DFT results

Zn4SiGeO8 (space group I-4) by HSE06 → volume 11.9 Å³ per atom
monoclinic MnReFe4Al6 (space group C2/m) by PBEsol → volume 12.3 Å³ per atom
monoclinic La4PdSeO2 (space group P2/m) by PBEsol → volume 21.4 Å³ per atom
orthorhombic Ag2CdSiS2Se2 (space group Fmm2) by HSE06 → volume 24.2 Å³ per atom
monoclinic Ag2MnAlS4 (space group C2) by r2SCAN → volume 21.5 Å³ per atom
Fr4OCl2 (space group I4/mmm) by PBEsol → volume 42.2 Å³ per atom
trigonal Pd7Cu4Ga (space group P-3m1) by r2SCAN → volume 13.7 Å³ per atom
orthorhombic Ag3Pd3InSb (space group Imm2) by PBEsol → volume 17.0 Å³ per atom
cubic TaCoNiAl (space group F-43m) by PBEsol → volume 12.8 Å³ per atom
triclinic Cu4Ge2SeS5 (space group P1) by r2SCAN → volume 18.8 Å³ per atom
orthorhombic Sc2ZrN3 (space group Immm) by r2SCAN+D3(BJ) → volume 11.4 Å³ per atom
orthorhombic Pt6Ni5P (space group Immm) by MACE-MPA-0 (machine-learned potential) → volume 13.4 Å³ per atom
AuAg4 (space group I4/m) by PBEsol → volume 16.7 Å³ per atom
monoclinic Sr4Hf3TiO11 (space group Pm) by PBEsol → volume 13.9 Å³ per atom
monoclinic PdPtNi4B2 (space group Pm) by r2SCAN → volume 10.3 Å³ per atom
cubic Sr3AlO (space group Pm-3m) by PBEsol → volume 26.7 Å³ per atom
orthorhombic LuFeO3 by HSE06 → volume 11.0 Å³ per atom [expt.: volume 10.94 Å³/atom (diffraction)]
monoclinic Pb3SSe2 (space group C2/m) by PBEsol → volume 27.4 Å³ per atom
rhombohedral HfBiTe (space group R-3m) by r2SCAN+D3(BJ) → volume 29.6 Å³ per atom
cubic Na2LiRhH6 (space group Fm-3m) by MACE-MPA-0 (machine-learned potential) → volume 9.7 Å³ per atom
monoclinic BaPbHgO2Br2 (space group Cm) by HSE06 → volume 25.6 Å³ per atom
monoclinic InGa5PAs5 (space group Cm) by PBEsol → volume 23.1 Å³ per atom
cubic NaCaP (space group F-43m) by PBEsol → volume 25.2 Å³ per atom
hexagonal ordered Ta0.25Nb0.75Zn3 (space group P-6m2) by r2SCAN → volume 15.4 Å³ per atom
monoclinic ZnCoTe2O6 (space group P21/c) by r2SCAN+rVV10 → volume 11.9 Å³ per atom
cubic PtBiSb (space group P213) by r2SCAN → volume 24.4 Å³ per atom
orthorhombic Cs2CuAs (space group Cmcm) by HSE06 → volume 35.5 Å³ per atom
monoclinic In2Sb2SeS (space group Pm) by rev-vdW-DF2 → volume 31.8 Å³ per atom
tetragonal CaCuAl (space group I4/mmm) by MACE-MPA-0 (machine-learned potential) → volume 21.9 Å³ per atom
tetragonal ordered SrMg0.25Zn0.75 (space group I4/mmm) by PBEsol → volume 29.6 Å³ per atom
triclinic In2Al3GaAs4Sb2 (space group P1) by PET-OMAD-S (machine-learned potential) → volume 26.4 Å³ per atom
tetragonal Pd2AuGa2 (space group P4/mbm) by r2SCAN → volume 15.4 Å³ per atom